LaScB$_{2}$O$_{6}$ in #5 by r2SCAN → atomic volume 11.7 Å^3/atom
VOBr in Pmmn by r²SCAN+rVV10 → atomic volume 17.9 Å^3/atom [experiment: volume 17.92 Å³/atom (diffraction)]
CaSmAlO4 in I4mm by r2SCAN → atomic volume 11.5 Å^3/atom
Al$_{5}$C$_{3}$N in #166, treated as non-magnetic by r2SCAN → atomic volume 11.3 Å^3/atom [experiment: Al5C3N (P63mc): volume 11.22 Å³/atom (diffraction)]
Ga$_{2}$Fe$_{3}$Ge$_{3}$ in #118 by LDA → atomic volume 12.7 Å^3/atom
VZr$_{2}$NaSe$_{4}$ in #166 by r²SCAN+rVV10 → atomic volume 20.5 Å^3/atom
potassium magnesium chloride in #127 by r2SCAN → atomic volume 24.1 Å^3/atom
lithium tetrafluoroberyllate in #62 by r²SCAN+rVV10 → atomic volume 8.9 Å^3/atom [experiment: Li2BeF4 (R-3): volume 10.82 Å³/atom (diffraction)]